Crystal & Space group & System & experiment & Functional & Remark & Result \\
\hline
AlAsGa₂P₂ & #156 & [1-100] axis strained uniaxially by +2% & - & HSE06@PBE & - & theoretical smallest direct gap 2.143 eV \\
AsNaTi & #129 & - & - & PET-OMat-S (machine-learned potential) & - & volume 21.4 Å³/atom \\
hexagonal Cl₃La & - & ε_biax = -2.4% in the (0001) plane & - & DFT-LDA & - & energy relative to the unstrained cell 4.589 meV/atom; mean in-plane stress, positive in tension -1.240 GPa \\
rutile GeO₂ & - & - & highest zone-centre phonon 873 cm⁻¹ (rutile-type, 300 K, micro-Raman spectroscopy) & DFT (PBE) & without LO-TO splitting & highest zone-center phonon frequency 787 cm-1 \\
AsFe₂Sb & #38 & - & - & DFT (PBEsol) & - & density of states within about 0.4 eV of the Fermi level 0.961 states/eV per atom; spin polarisation near the Fermi level -38.04 %; largest spin moment on one atom 1.171 μB \\
Nb2O5 & Pmm2 & - & Nb2O5 (amorphous): band gap 3.4 eV & DFT-LDA & - & theoretical band gap 1.25 eV \\
cubic F₂Sr & #225 & - & volume 15.54 Å³/atom (diffraction) & SevenNet-l3i5 (machine-learned potential) & - & volume 16.8 Å³/atom \\
CoNi4Si10 & I4/mmm & -0.5% biaxial strain in the (001) plane & - & MACE-MPA-0 (machine-learned potential) & - & volume 13.3 Å³/atom \\
AsGa₃PSb & #156 & ε_biax = +1.5% in the (0001) plane & - & DFT (PBEsol) & - & lattice constant a 4.118 Å; lattice constant c 9.897 Å; density 4.990 g/cm³; mean distance to the nearest neighbour 2.443 Å; shortest distance from Ga to its first shell of neighbours 2.364 Å; longest distance from Ga to its first shell of neighbours 2.645 Å \\
GeHf & #225 & - & - & DFT (PBE) & - & volume 20.2 Å³/atom \\
In5TlBi6 & P-4m2 & - & - & DFT (PBE) & doubtful & density of states within about 0.4 eV of the Fermi level 0.326 states/eV per atom \\
CoNi₃Si₄ & #26 & ε_biax = +2.4% in the (001) plane & - & PBE+D2 & - & theoretical band gap 0.00 eV \\
LiCl & I4/mmm & - & LiCl (Fm-3m): band gap 9.4 eV & GW (G₀W₀@PBE) & - & theoretical band gap 8.24 eV \\
AsAuLi₂Te₄ & #111 & - & - & PBE+D4 & - & density of states within about 0.2 eV of the Fermi level 0.431 states/eV per atom \\
N₄Nb₃Ru & #156 & ε_biax = +1.5% in the (0001) plane & - & DFT (PBEsol) & - & lattice constant a 3.152 Å; lattice constant c 9.885 Å; density 8.510 g/cm³; mean distance to the nearest neighbour 2.142 Å; shortest distance from Nb to its first shell of neighbours 2.145 Å; longest distance from Nb to its first shell of neighbours 2.329 Å \\
Ir2CoAl3 & C2/m & -2.4% uniaxial strain along [010] & - & DFT (PBE) & - & net magnetic moment 0.05 μB/atom \\
AlIn3O6 & R32 & R3 order with 38% unlike pairs & - & DFT-LDA & - & mean electron effective mass 0.22 m_e \\
Ge₇Si & #25 & ε_biax = +1.5% in the (100) plane & - & GFN1-xTB (tight binding) & - & volume 24.5 Å³/atom \\
AuLuSn & #216 & - & - & DFT (PBEsol) & - & density of states within about 0.2 eV of the Fermi level 0.075 states/eV per atom \\
La4SbP3 & Pm-3m & - & - & DFT (PBE) & without LO-TO splitting & highest zone-center phonon frequency 184 cm-1 \\
Hg2STe & Pmmn & - & - & r2SCAN meta-GGA & - & density of states within about 0.2 eV of the Fermi level 0.394 states/eV per atom \\
B₄VZr₃ & #6 & at the lattice parameters of Ti₃VB₄ & - & DFT (PBEsol) & - & density of states within about 0.2 eV of the Fermi level 0.582 states/eV per atom \\
CoFePt₂ & #119 & - & - & r2SCAN meta-GGA & doubtful: it includes the strain energy of another functional's geometry & formation energy -0.21 eV/atom \\
HfO₉Sr₃Zr₂ & #164 & at the lattice parameters of Ba₃Zr₂HfO₉ & - & DFT (PBE) & - & theoretical band gap 3.34 eV \\